First-principles data

1. ScNiSi2 in Cmcm: r²SCAN+rVV10 cell volume per atom 14.6 Å^3/atom
2. CuFeO(PO4) in Pnma: r²SCAN+U cell volume per atom 10.9 Å^3/atom [observed: volume 10.77 Å³/atom (diffraction)]
3. ThSn2O4 in I4/mmm: r²SCAN+rVV10 cell volume per atom 16.2 Å^3/atom
4. Nb2Mo2O11 in P21212: r2SCAN cell volume per atom 14.1 Å^3/atom
5. AgCd2InSe4 in I-42m: HSE06+D3 cell volume per atom 27.3 Å^3/atom
6. Sr3SnSe2S2 in P31: r²SCAN+rVV10 cell volume per atom 28.7 Å^3/atom
7. Y3AlO6 in R-3: r2SCAN cell volume per atom 13.1 Å^3/atom
8. CeGeAsO6 in P312: HSE06 cell volume per atom 12.0 Å^3/atom
9. ScRh2In in Fm-3m: r2SCAN cell volume per atom 16.3 Å^3/atom
10. Co2Pt3Cd in P4/mmm: r2SCAN cell volume per atom 14.5 Å^3/atom
11. Ba3Cr4P4 in I4/mmm: r²SCAN+rVV10 cell volume per atom 24.3 Å^3/atom
12. Ni7Ge3 in C2/m: r2SCAN cell volume per atom 11.5 Å^3/atom
13. Ca2Re2O7 in Cmc21: r2SCAN cell volume per atom 12.4 Å^3/atom
14. Zr16ZnAl3C13S7 in P3m1, spin-unpolarized: r2SCAN cell volume per atom 14.9 Å^3/atom
15. FeSi in Pnma: r2SCAN cell volume per atom 12.0 Å^3/atom
16. HgCd35Te24Se12 in P-4m2: r²SCAN+rVV10 cell volume per atom 32.2 Å^3/atom
17. CdIn2Sn2Se2S6 in Imm2: r²SCAN+rVV10 cell volume per atom 23.9 Å^3/atom
18. Mo3RhPt2 in Pmma: PBEsol cell volume per atom 14.7 Å^3/atom
19. Pd38Zn6As in Amm2: r2SCAN cell volume per atom 14.9 Å^3/atom
20. Sc3RuBr4 in I41/a: r²SCAN+rVV10 cell volume per atom 24.3 Å^3/atom
21. HfTiC2 in R-3m: r2SCAN cell volume per atom 11.3 Å^3/atom
22. Hf2GaSnB2 in Imm2: r2SCAN cell volume per atom 15.6 Å^3/atom
23. TaWTe4 in Pmn21: r²SCAN+rVV10 cell volume per atom 26.1 Å^3/atom
24. NaInO2 in R-3m: r2SCAN cell volume per atom 12.4 Å^3/atom
25. Ca3MgTe4 in Pm-3m: r2SCAN cell volume per atom 31.1 Å^3/atom
26. Ga9Ge2BiAs6 in C2: r2SCAN cell volume per atom 23.7 Å^3/atom
27. Ca2Tl2In2N in P-3m1: r2SCAN cell volume per atom 25.0 Å^3/atom
28. YAg5Te4 in C2/c: r²SCAN+rVV10 cell volume per atom 25.7 Å^3/atom
29. Sr3TaAs3O in Pnma: r²SCAN+rVV10 cell volume per atom 27.6 Å^3/atom [observed: volume 27.70 Å³/atom (293 K, diffraction)]
30. BiZnReO7 in P-3: r²SCAN+rVV10 cell volume per atom 14.3 Å^3/atom
31. CaGe4O9 in P321: r2SCAN cell volume per atom 12.2 Å^3/atom
32. V2Ni7 in C2/m: r2SCAN cell volume per atom 10.8 Å^3/atom